First-principles data

We ran HSE06@PBE on Li2HCl (space group R-3m) (ε_biax = +2% in the (0001) plane) and found that its calculated minimum direct band gap is 5.029 eV. In experiments on CO2 (alpha-CO2 (cubic), Pa-3), the highest zone-centre phonon is 2344 cm⁻¹ (film, 65 K, infrared transmission spectroscopy). We ran rVV10 on CO2 (space group P42/mnm) (at 0.5 GPa) (remark: without LO-TO splitting) and found that its ω_max(Γ) is 2275 1/cm.